Calculations on AuSb2 (Pa-3) with GGA-PBEsol yield a volume of 24.7 Å^3/atom. As measured, it has a volume of 24.60 Å³/atom (diffraction).
With GGA-PBE, we obtain for L12 ScAl3 a volume of 17.3 Å^3/atom.
Calculations on zincblende CdTe (F-43m, No. 216) with PET-MAD-S 1.6+D3(BJ) (machine-learned potential) yield a volume of 34.5 Å^3/atom. Experimentally, it has a volume of 34.01 Å³/atom (diffraction).
With PET-OMat-S (machine-learned potential), we obtain for ordered Ga0.5Al0.5P (P3m1, No. 156) (uniaxial strain ∥ [0001]: -2%) a volume of 20.6 Å^3/atom.